AgHgSBr (Pmma): calculated and measured properties

Volume
- calculated, PBE: 28.46 Å³/atom
- calculated, r²SCAN+D4: 26.51 Å³/atom
- calculated, r²SCAN+rVV10: 26.06 Å³/atom
- calculated, r²SCAN+D3: 26.27 Å³/atom
- calculated, HSE06+D3: 25.91 Å³/atom
- experiment: 26.49 Å³/atom (diffraction)